We ran PBEsol on MnLiNa2H6 [P-3m1] and found that its density is 1.704 g/cm³, its mean distance to the nearest neighbour is 1.834 Å, its lattice constant a is 5.110 Å, its lattice constant c is 4.909 Å and its mean distance from the Na site to its 18 nearest neighbours is 2.894 Å.

When CsCl-type CoSi [Pm-3m] (uniaxial strain ε = +1.6% along [001]) is calculated with LDA, the magnetic moment is 0.16 μB per atom.

We ran r²SCAN on ZrNb4N5 [C2/m] and found that its density of states within about 0.2 eV of the Fermi level is 0.375 states/eV per atom.

We ran PBEsol on SnHg2SiAs4 [Aem2] and found that its volume is 26.2 Å³ per atom.

When MgSbTe2I [C2/m] is calculated with HSE06, the computed smallest direct gap is 1.841 eV.

When Ti3N [P6322] is calculated with GFN1-xTB (tight binding), the shear modulus (Hill average) is 68.14 GPa, the Young's modulus (Hill average) is 182.1 GPa, the elastic constant C11 is 271.4 GPa, the elastic constant C12 is 145.2 GPa, the elastic constant C13 is 137.1 GPa and the elastic constant C33 is 287.1 GPa.

We ran SG4 on ZnPbTe2 [R3m] (remark: doubtful) and found that its electron effective mass is 0.19 electron masses.

We ran SCAN on CrFCl2 [Immm] (+2% biaxial strain in the (001) plane) (remark: doubtful) and found that its electron effective mass is 1.22 electron masses.

We ran EAM (force field) on Cu2Pd3Mg [P-3m1] (+4.5% (10-10) biaxial strain) and found that its volume is 15.6 Å³ per atom.

When unstrained MgTe (P63mc) is measured, the volume is 32.42 Å³/atom (diffraction). We ran r²SCAN on NiAs-type MgTe [P63/mmc] (+4.5% biaxial strain in the (0001) plane) and found that its volume is 28.0 Å³ per atom.

We ran MACE-MPA-0+D3(BJ) (machine-learned potential) on ZnHgMgTe3 [Imm2] ([010]–[001] shear strain: +1.8%) and found that its energy relative to the unstrained cell is 0.689 meV/atom and its shear stress is 0.378 GPa.

We ran HSE06 on LiTaO2 [R3m] and found that its computed band gap is 2.58 eV.

We ran MACE-MPA-0 (machine-learned potential) on ScPd2Te3 [P-3m1] and found that its volume is 24.9 Å³ per atom.

When unstrained Sr3SiO (Pnma) is measured, the band gap is 0.84 eV (powder, diffuse reflectance). When Sr3SiO [Pm-3m] (lattice fixed to that of Ca3SiO) is calculated with HSE06, the computed band gap is 0.00 eV.

When V2Pt3 [Immm] (at 4.5 GPa) is calculated with PBEsol, the density of states within about 0.2 eV of the Fermi level is 0.799 states/eV per atom.

We ran HSE06 on NbZnAgO4 [I-4] (-1.5% (001) biaxial strain) and found that its computed band gap is 3.74 eV.

We ran r2SCAN+D3(BJ) on C20H17N3O3 [P1] (at 2 GPa) and found that its computed band gap is 3.20 eV.

We ran PBEsol on SnBa3O5 [P-43m] and found that its computed band gap is 1.26 eV.

Measurements on unstrained NbN0.75 (alloy) find a band gap of 0 eV (metallic, no gap). When gamma-Nb4N3 (uniaxial strain ε = +0.75% along [110]) is calculated with optPBE-vdW, the computed band gap is 0.00 eV.

When AlInScN3 [P3m1] (uniaxial strain ε = +1.2% along [0001]) is calculated with PBEsol, the electron effective mass is 0.26 electron masses.

We ran HSE06 on UNCl [P4/nmm] and found that its largest spin moment on one atom is 1.940 μB.

When ZnCuRuMg [Pmmm] (+3.6% biaxial strain parallel to (001), zero out-of-plane strain) is calculated with PBEsol, the computed band gap is 0.00 eV.

When Ni5PdIn2 [I4/mmm] is calculated with r²SCAN, the lowest optical phonon at the zone centre (negative if imaginary) is 47.32 cm⁻¹.

We ran HSE06 on Ir3Cr [Cmcm] and found that its computed band gap is 0.00 eV.